DFT results

| crystal | symmetry | functional | volume per atom [Å^3/atom] | experimental value |
|---|---|---|---|---|
| K2AuScI6 | P4/mmm | r²SCAN+rVV10 | 40 | - |
| double perovskite Ba2HoSbO6 | - | DFT (r2SCAN) | 15 | - |
| PtO | P42/mmc | DFT (r2SCAN) | 13 | volume = 12.34 Å³/atom (diffraction) |
| WReTe2 | P-4m2, #115 | r²SCAN+rVV10 | 25 | - |
| Cs2Sn2O3 | Pm-3m | r²SCAN+rVV10 | 26 | Cs2Sn2O3 (Pnma): volume = 26.63 Å³/atom (diffraction) |
| TeO2 | P3121 | DFT (r2SCAN) | 16 | TeO2 (P41212): volume = 14.70 Å³/atom (diffraction) |
| Ca2ScTaO6 | R3, #146 | DFT (r2SCAN) | 12 | - |
| HfNF | R-3m, #166 | r²SCAN+rVV10 | 13 | - |
| PbO | Pmn21 | r²SCAN+rVV10 | 19 | PbO (P4/nmm): volume = 19.67 Å³/atom (182 K, diffraction) |
| IrIn3 | P42/mnm | DFT (r2SCAN) | 22 | - |
| Al3BS6 | P1, #1 | DFT (r2SCAN) | 20 | - |
| Na2SrHgSb2 | P21/m, #11 | r²SCAN+rVV10 | 29 | - |
| NaGeH(OH) | R-3m, #166 | r²SCAN+rVV10 | 14 | - |
| LuNiGa4 | Cmcm, #63 | DFT (PBEsol) | 16 | - |
| CaPtGe3 | I4mm | DFT (r2SCAN) | 20 | - |
| SrNi2 | P6/mmm, #191 | DFT (r2SCAN) | 20 | - |